Simulation summary

| compound | symmetry | system | method | volume [Å³/atom] | experiment |
|---|---|---|---|---|---|
| alpha-quartz SiO2 | P3221 | +3% uniaxial strain along [0001] | non-SCC DFTB (tight binding) | 13 | unstrained SiO2 (P3221): volume 12.55 Å³/atom (diffraction) |
| NV4 | No. 221 | - | BLYP | 13 | - |
| HfZrO4 | P-4m2 | -0.8% biaxial strain in the (110) plane | PBE | 11 | - |
| SnSi4C5 | P3m1 | -1% uniaxial strain along [0001] | GFN1-xTB (tight binding) | 12 | - |
| ordered W0.75Mo0.25C | No. 44 | +1.5% uniaxial strain along [100] | MACE-MPA-0 (machine-learned potential) | 10 | - |
| rutile germanium dioxide | No. 136 | +1.6% uniaxial strain along [100] | rigid-ion Morse (force field) | 9 | unstrained GeO2 (P42/mnm): volume 9.22 Å³/atom (diffraction) |
| ferric titanate | No. 36 | - | PET-OMat-S (machine-learned potential) | 12 | Fe2TiO5 (C2/c): volume 10.43 Å³/atom (diffraction) |
| S2ScTl | No. 194 | -1.2% biaxial strain in the (10-10) plane | TPSS | 23 | - |